Within the Boltzmann equation for a metal (on r²SCAN's electron-phonon coupling, with PBEsol's spin-orbit correction), orthorhombic intermetallic TaMo [#65] is found to have an electron mean free path λ at 300 K (r2SCAN, with any SOC correction) of 10.3 nm, an intrinsic (phonon-limited) resistivity ρe-ph at T = 300 K (r²SCAN plus SOC correction, if any) of 7.29 μΩ cm, a line resistivity at 8 nm linewidth and 300 K (square cross-section, r2SCAN with any spin-orbit coupling correction) of 13.1 μΩ cm, a Drude relaxation time at 300 K (r2SCAN, with any spin-orbit correction) of 11.2 fs, an electrical resistivity anisotropy ratio (max/min) of 1.14 and a phonon-limited resistivity along the most conductive direction at 300 K of 6.78 μΩ cm.

When CaGa2O4 (P21/c) is measured, the volume is 13.29 Å³/atom (diffraction). Within r²SCAN+U, cubic calcium gallate (CaGa2O4) [#227] is found to have an average volume per atom of 11.7 Å3/atom.

monoclinic bismuth cadmium selenide (Bi4CdSe7) [#11] was studied in r²SCAN+rVV10, where its modulus of rigidity equals 18 GPa and its modulus of elasticity equals 48 GPa.

Within HSE06, orthorhombic magnesium titanium oxide (Mg4Ti3O10) [#61] is found to have a calculated Eg (direct) of 4.22 eV, a density of 3.94 g/cm³ and an E_compound − E_competing phases of 76 meV per atom.

Within r²SCAN, orthorhombic rubidium tin oxide (Rb2SnO2) [#19] is found to have a B0 of 20 GPa.

Within r²SCAN, tetragonal intermetallic Mg3Ag4 [#139] is found to have a density of 6.72 g/cm³, an E_compound − E_competing phases of 8 meV per atom, a cohesive energy per atom of 2.55 eV/atom and a DOS at the Fermi level of 0.27 per eV per atom.

orthorhombic scandium titanium nitride (ScTiN) [#26] was studied in r²SCAN, where its B0 equals 124 GPa.

monoclinic intermetallic Co3Pt7 [#12] was studied in r²SCAN, where its total magnetic moment per atom equals 0.88 μB/atom.

monoclinic SiTeS [#14] was studied in Boltzmann equation in r²SCAN+rVV10, where its anisotropy factor κ_lat(max)/κ_lat(min) at T = 300 K from the BTE with the r2SCAN meta-GGA equals 4.06, its smallest principal value of the lattice thermal conductivity tensor at 300 K from the Boltzmann transport equation with r²SCAN equals 0.79 W m-1 K-1, its mean phonon Γ/ω (r2SCAN+vdW, 300 K) equals 1.3 % and its directionally averaged lattice thermal conductivity κL at 300 K from the r2SCAN phonon BTE equals 1.91 W m-1 K-1.

Within r²SCAN+U, Li4CrCl6F [R3m] is found to have a density of 2.12 g/cm³ and an E_compound − E_competing phases of 25 meV per atom.

Within r²SCAN+rVV10, the (104) surface of NaBi3O4Cl2 [Amm2] is found to have a surface formation energy of 0.69 J/m².

double perovskite Ba2NiMoO6 [#225] (temperature: 300) was studied in r²SCAN+U (remark: without scattering by spins), where its maximum directional κL at 300 K from the r2SCAN+U phonon Boltzmann transport equation equals 6.61 W m-1 K-1, its directionally averaged isotopically pure lattice thermal conductivity κ_lat at 300 K from the Boltzmann transport equation with r²SCAN+U equals 6.72 W m-1 K-1, its κL along a at 300 K (BTE, r2SCAN+U) equals 6.61 W m-1 K-1, its b-axis κL at 300 K from the phonon BTE with r2SCAN+U equals 6.61 W m-1 K-1 and its phonon thermal conductivity in the c direction at 300 K from the BTE with r2SCAN+U force constants equals 6.61 W m-1 K-1.

Na2CoGeO4 [Pmn21] was studied in Boltzmann equation in r²SCAN+U, where its wave-like tunneling fraction of the lattice thermal conductivity at 300 K from the Boltzmann transport equation with r2SCAN+U equals 3.19 % and its mean relative phonon linewidth at 300 K (BTE, r2SCAN+U) equals 1.68 %.

Within r²SCAN, cubic intermetallic HfAl2 [#227] is found to have a calculated band gap Eg of 0.00 eV.

orthorhombic copper magnesium mercury oxide (CuMg14HgO16) [#47] was studied in r²SCAN+U, where its maximum magnetic moment on an individual atom equals 0.62 μ_B, its saturation magnetic polarisation Js equals 0.00 T and its lowest energy among non-FM spin configurations, referenced to FM equals -56 meV per magnetic atom.

monoclinic yttrium iron chromium oxide (Y2FeCrO6) [#14] was studied in r²SCAN, where its maximum magnetic moment on an individual atom equals 3.81 μ_B, its saturation magnetic polarisation Js equals 0.00 T and its lowest energy among non-FM spin configurations, referenced to FM equals -133 meV per magnetic atom.

Within r²SCAN, monoclinic BaTe4O9 [#15] is found to have an energy of the next band above the CBM at the same k-point, relative to the CBM of 0.08 eV, a minimum energy spacing between the highest and second-highest valence bands near the band edge of 0.00 eV, a mh* along the lightest direction of 1.24 m0, an effective hole mass mh* along the direction of largest mass of 11.18 m0, a splitting between the spin-up and spin-down valence band maxima of 0.00 eV and a VB1–VB2 splitting at the VBM of 0.11 eV.

Within r²SCAN, monoclinic Ca2BN [#14] is found to have a total magnetic moment per atom of 0.00 μB/atom.

Within Boltzmann equation in r²SCAN, orthorhombic CuGeAsTe [#31] (temperature: 300) (remark: without scattering by electrons; metallic, and in good metals electrons carry most of the heat; the lattice part leaves out scattering by electrons, so may be too high) is found to have a directionally averaged lattice contribution to the thermal conductivity at 300 K (DFT, r2SCAN) of 10.1 W m-1 K-1, a smallest principal value of the lattice thermal conductivity tensor at 300 K from the Boltzmann transport equation with r²SCAN of 9.11 W m-1 K-1 and an anisotropy factor κ_lat(max)/κ_lat(min) at T = 300 K from the BTE with the r2SCAN meta-GGA of 1.19.

cubic lanthanum indium oxide (La3In5O12) [#230] was studied in r²SCAN, where its modulus of rigidity equals 53 GPa and its modulus of elasticity equals 141 GPa.

Within r²SCAN+rVV10, β-VO(SO4) [Pnma] is found to have a B0 of 69 GPa.

monoclinic Sb4Se3S3 [#11] was studied in PBEsol, with HSE06's band energies, where its hole momentum relaxation time equals 11 fs, its magnitude of the Seebeck coefficient at a hole concentration of 10¹⁸ cm⁻³ in that model equals 510 μV/K, its HSE06 valence-band density-of-states mass equals 1.85 m0 and its weighted hole mobility μ(m*_DOS/me)^(3/2) equals 38 cm² V⁻¹ s⁻¹.

Within r²SCAN+U, monoclinic chromium(II,III) fluoride (Cr2F5) [#15] is found to have a formation energy per atom of -2.89 eV/atom.

Within HSE06 with independent particles, at 1550 nm, Tl8S3Cl2 [C2/m] (wavelength: 1550) is found to have a sub-direct-gap refractive index at 1550 nm calculated with the HSE06 hybrid functional of 2.882 and a 1550 nm birefringence with the HSE06 hybrid functional (if the photon energy is less than the direct gap) of 0.084.

Experiment gives ZnPtF6 (R-3) a density of 6.31 g/cm³ (LiSbF6 type, powder). ZnPtF6 [R-3] was studied in r²SCAN, where its density equals 6.32 g/cm³, its E_compound − E_competing phases equals -85 meV per atom and its cohesive energy per atom equals 3.51 eV/atom.

orthorhombic lithium cadmium indium selenide (LiCd2InSe4) [#31] was studied in r²SCAN, where its density equals 4.98 g/cm³, its E_compound − E_competing phases equals -1 meV per atom and its cohesive energy per atom equals 2.94 eV/atom.

Within Boltzmann equation in r²SCAN, trigonal AlGeO3 [#162] (temperature: 300, grain: 5) is found to have a directionally averaged lattice thermal conductivity κL at 300 K from the r2SCAN phonon BTE of 44.69 W m-1 K-1, a smallest principal value of the lattice thermal conductivity tensor at 300 K from the Boltzmann transport equation with r²SCAN of 32.87 W m-1 K-1, an anisotropy factor κ_lat(max)/κ_lat(min) at T = 300 K from the BTE with the r2SCAN meta-GGA of 1.54, an average relative linewidth ⟨Γ/ω⟩ at 300 K from the r2SCAN phonon Boltzmann equation of 0.60 %, a r2SCAN BTE coherent share of κ_lat at 300 K of 1.00 % and a r2SCAN-BTE mean phonon thermal conductivity κph at 300 K with 5 nm grains of 3.84 W m-1 K-1.

Ni2ZnSi2 [P-3m1] was studied in r²SCAN, from the optical spectrum, where its ħω_p (Drude) equals 5.20 eV.

Measurements on La2Ti2O7 (P21) find a band gap of 3.8 eV (monoclinic perovskite). monoclinic lanthanum dititanate (La2Ti2O7) [#4] was studied in HSE06, where its calculated band gap Eg equals 4.57 eV.

chalcopyrite MgSnP2 was studied in phonons at Γ and the response to a field (r²SCAN+rVV10), where its static relative permittivity supplied to AMSET equals 10.6 and its effective PO phonon energy ħω_PO equals 44 meV.

monoclinic europium gadolinium telluride (EuGd2Te4) [#10] was studied in Boltzmann equation in r²SCAN, where its wave-like tunneling fraction of the lattice thermal conductivity at 300 K calculated with r2SCAN equals 2.76 % and its mode-averaged phonon linewidth normalized by frequency at 300 K with the r2SCAN meta-GGA equals 1.0 %.

tetragonal yttrium silver telluride (Y5AgTe4) [#87] was studied in r²SCAN, where its thermal-conductivity-weighted median phonon mean free path at 300 K from r2SCAN BTE calculations equals 26.8 nm, its proportion of heat-carrying phonon scattering due to four-phonon interactions in an r2SCAN BTE calculation at 300 K equals 13.5 % and its lattice thermal conductivity enhancement on isotopic purification at 300 K (r2SCAN) equals 1.64 %.